Calculated properties

Compound & Space group & System & Functional & Remark & Formation energy per atom [eV/atom] & measured \\
\hline
Co2Ir & I4/mcm, No. 140 & - & DFT (LDA) & doubtful: it includes the strain energy of another functional's geometry & 0.53 & - \\
MoTiSr2O6 & Fm-3m, No. 225 & - & DFT-r2SCAN & - & -3.03 & - \\
tetragonal GeO2 & - & - & MACE-MPA-0+D3(BJ) (machine-learned potential) & - & -1.89 & formation enthalpy = -580.1 kJ/mol (298.15 K) \\
AlGa2InP4 & Pm, No. 6 & - & DFT-PBE & - & -0.40 & - \\
NaSbO2 & R-3m, No. 166 & - & DFT-PBEsol & - & -1.29 & - \\
SrCeNiO4 & I4mm & - & DFT-PBE & - & -2.35 & - \\
MnS2 & Fd-3m, No. 227 & spins ferromagnetic & r2SCAN+rVV10 & doubtful: it includes the strain energy of another functional's geometry & -0.84 & MnS2 (hauerite, Pa-3): formation enthalpy = -223.8 kJ/mol, or -0.7732 eV/atom (298 K) \\
PbHfO3 & P4mm & - & revTPSS & - & -2.60 & - \\
TiSiO4 & F-43m, No. 216 & - & MACE-MPA-0+D3(BJ) (machine-learned potential) & - & -2.98 & - \\
SrZrO3 & P4mm & - & DFT-r2SCAN & - & -3.60 & SrZrO3 (Pnma): formation enthalpy = -1778.2 kJ/mol (298 K) \\
PdPtSi2 & P21/m, No. 11 & - & DFT (LDA) & doubtful: it includes the strain energy of another functional's geometry & -0.67 & - \\
GeZrO4 & P21/c, No. 14 & - & DFT-PBE & - & -2.44 & - \\
CrBaSb2 & I4/mmm, No. 139 & - & SCAN & not the ground state; doubtful: it includes the strain energy of another functional's geometry & -0.65 & - \\
La2BeP2Te & P-6m2, No. 187 & - & DFT-PBE & - & -1.00 & - \\
InBiAu2O4 & P-3m1, No. 164 & - & DFT-PBEsol & - & -0.84 & - \\
monoclinic CoSb2 & - & - & MACE-MPA-0 (machine-learned potential) & - & -0.18 & formation enthalpy = -54 kJ/mol (298 K) \\
CaMn4O8 & R-3m & - & DFT-PBEsol & - & -2.01 & - \\
CdSiAsCl & P3m1 & - & rev-vdW-DF2 & - & -0.01 & - \\
VTiO4 & C2/c, No. 15 & - & DFT-r2SCAN & doubtful: it includes the strain energy of another functional's geometry & -2.94 & - \\
Ga3Al2Sb3Bi2 & R3m, No. 160 & - & DFT (LDA) & doubtful: it includes the strain energy of another functional's geometry & -0.08 & - \\
AsSbSeTe2 & Cm & - & PBE+D3(BJ) & - & -0.11 & - \\
α-AlAsO4 & - & - & MACE-MPA-0+D3(BJ) (machine-learned potential) & - & -2.16 & formation enthalpy = -1431.1 kJ/mol, or -2.4721 eV/atom (298.15 K) \\
MnTl2GeTe4 & I-42m, No. 121 & - & DFT-PBE & doubtful: it includes the strain energy of another functional's geometry & -0.17 & - \\
InGaAsSb & Pmm2, No. 25 & - & DFT (LDA) & - & -0.15 & - \\